Calculated properties

Calculations on AgAlP2Se6 [C2] with r²SCAN+rVV10 yield a net magnetization of 0.00 μ_B/atom. With r²SCAN+rVV10, we obtain for TlNb6Te8 [#147] a γ (most stable face and termination) of 0.37 J m-2 and a Φ (lowest-energy face, lowest-energy termination) of 4.73 eV. With G0W0 from r²SCAN, we obtain for Ruddlesden-Popper Sr3Fe2O6 [#139] (start: r²SCAN) a G0W0 quasiparticle band gap (r2SCAN starting point) of 2.71 eV, a G0W0/r2SCAN lowest spin-allowed direct bandgap of 2.85 eV, a splitting between majority- and minority-spin conduction band minima in r²SCAN-based G0W0 of 0.00 eV and a spin splitting ΔE_VBM (G₀W₀/r²SCAN) of 0.00 eV. Calculations on a (0001)-oriented Ti2Ta2In surface [#166] with r²SCAN yield a workfunction of 4.22 eV. Calculations on ZnInGeAs3 [#122] with r²SCAN yield a crystallographic density D_x of 5.41 g/cc, an E_compound − E_competing phases of 27 meV/atom and a cohesion energy of 2.97 eV atom⁻¹. Calculations on Ag7Al [#123] with r²SCAN yield a bulk modulus B_0 of 107 GPa. Calculations on a (100)-oriented Y2InGe2 surface [#127] with r²SCAN yield a surface energy σ of 0.83 J m-2. With the study of adsorption in HSE06+D4 (starting from r²SCAN's structures), we obtain for a (10-17)-oriented PdAg6 surface [#166] an energy of adsorption of hydrogen from D4-corrected HSE06 of -0.27 eV, a HSE06-D4 adsorption energy of CO of -1.43 eV and a difference in adsorption energies (H minus CO) at the HSE06-D4 level of 1.15 eV. Calculations on BaZnGeS4 [#23] with an estimate of Ce³⁺'s light (PBEsol ΔSCF and a learned potential's force constants, scaled to measurement) yield a predicted energy of the 5d–4f luminescence of Ce³⁺ of 3.06 eV. Calculations on NaScGe2O6 pyroxene with HSE yield a computed energy band gap of 5.57 eV. With r²SCAN+rVV10, we obtain for Cu2InAlTe4 [I-4] an ε_static (point-charge screening) of 11.7. With r²SCAN, we obtain for Mg2CoGa3 [P63/mmc] (remark: the magnetic order is undecided) a net magnetization of 0.07 μ_B/atom. With r²SCAN, we obtain for Ti3SnO8 [#3] an elongation of the Wulff polyhedron of 1.08, an equilibrium morphology flatness of 1.01 and a degree of sphericity of the equilibrium crystal habit of 0.936. Calculations on chalcopyrite CuBSe2 with r²SCAN yield an elongation of the Wulff polyhedron of 1.35, an equilibrium morphology flatness of 1, a dominant facet family's share of the equilibrium crystal shape (ECS) area of 55 %, a Wulff-averaged surface energy of 0.33 J m-2, a ΔE_f (5 nm particle) of -0.139 eV atom⁻¹ and a degree of sphericity of the equilibrium crystal habit of 0.88. With RPBE, we obtain for the (001) surface of Pd6AgHg5 [P2/m] a ΔE_H (RPBE) of 0.00 eV. Calculations on InCrTeO6 [#163] with r²SCAN+U+rVV10 yield a volume of 11.3 Å3/atom.